Calculated properties

Q: What does PBE+D3(BJ) give for In2AlGaO6 in R3?
A: The computed band gap is 1.87 eV.

Experimentally, YTaO4 (C2/c) has an optical gap of 5.0 eV (single crystal, absorption edge from Tauc plots of polarized transmittance).
Task: estimate the HSEsol result for yttrium tantalate (YTaO4) in No. 115.
Answer: computed smallest direct gap 4.224 eV